Calculated properties

We ran PET-OMAD-S (machine-learned potential) on GaAlP2 [P-4m2] (remark: without LO-TO splitting) and found that its highest phonon wavenumber at q = 0 (without LO–TO splitting) is 447 cm-1. When Al2GaN3 [Immm] (fixed Sc2GaN3 cell) is calculated with DFT-r2SCAN (remark: without LO-TO splitting), the highest phonon wavenumber at q = 0 (without LO–TO splitting) is 502 cm-1. We ran DFT-PBEsol on hexagonal diamond (carbon) (remark: without LO-TO splitting) and found that its highest phonon wavenumber at q = 0 (without LO–TO splitting) is 1310 cm-1. Measurements on C (diamond, Fd-3m) find a highest zone-centre phonon of 1332.3 cm⁻¹ (triply degenerate, only first-order mode, Raman). We ran DFT-PBEsol on TiRuAl2 [F-43m] (remark: without LO-TO splitting) and found that its highest phonon wavenumber at q = 0 (without LO–TO splitting) is 380 cm-1. When SiC [P-6m2] (-1% biaxial strain in the (0001) plane) is calculated with rev-vdW-DF2 (remark: without LO-TO splitting), the highest phonon wavenumber at q = 0 (without LO–TO splitting) is 1037 cm-1. In the lab, unstrained SiC (3C (zinc blende), F-43m) shows a highest zone-centre phonon of 797.5 cm⁻¹ (292 K, FTIR reflectance). We ran DFT-PBEsol on TiMoN [R3m] (remark: without LO-TO splitting) and found that its highest phonon wavenumber at q = 0 (without LO–TO splitting) is 601 cm-1. We ran DFT-PBEsol on alpha-quartz SiO2 [P3121] (-0.5% biaxial strain in the (0001) plane) (remark: without LO-TO splitting) and found that its highest phonon wavenumber at q = 0 (without LO–TO splitting) is 1139 cm-1. As measured, unstrained SiO2 (P3221) has a highest zone-centre phonon of 1157 cm⁻¹ (1.5 K, infrared reflectivity fit). When δ-tungsten carbide (+2.25% biaxial strain parallel to (10-10)) is calculated with DFT-PBE (remark: without LO-TO splitting), the highest phonon wavenumber at q = 0 (without LO–TO splitting) is 578 cm-1. When WMoC [I-4m2] is calculated with DFT-PBEsol (remark: without LO-TO splitting), the highest phonon wavenumber at q = 0 (without LO–TO splitting) is 764 cm-1. We ran DFT-PBEsol on GaAlSb2 [P-4m2] (remark: without LO-TO splitting) and found that its highest phonon wavenumber at q = 0 (without LO–TO splitting) is 325 cm-1. When HfZr3N4 [P-6m2] is calculated with DFT-PBEsol (remark: without LO-TO splitting), the highest phonon wavenumber at q = 0 (without LO–TO splitting) is 650 cm-1. When TaVC2 [P-6m2] is calculated with DFT-PBEsol (remark: without LO-TO splitting), the highest phonon wavenumber at q = 0 (without LO–TO splitting) is 696 cm-1. When ScPt2 [Fd-3m] is calculated with DFT (LDA) (remark: without LO-TO splitting), the highest phonon wavenumber at q = 0 (without LO–TO splitting) is 280 cm-1. When TiO2(B) [C2/m] is calculated with DFT-PBEsol (remark: without LO-TO splitting), the highest phonon wavenumber at q = 0 (without LO–TO splitting) is 838 cm-1. Experiment gives TiO2 (C2/m) a highest zone-centre phonon of 857 cm⁻¹ (nanostructure, Raman spectroscopy). We ran PET-OMAD-S (machine-learned potential) on CSi5 [I-4m2] (remark: without LO-TO splitting) and found that its highest phonon wavenumber at q = 0 (without LO–TO splitting) is 596 cm-1. When Cd2ZnS3 [Imm2] is calculated with PET-OMAD-S (machine-learned potential) (remark: without LO-TO splitting), the highest phonon wavenumber at q = 0 (without LO–TO splitting) is 313 cm-1.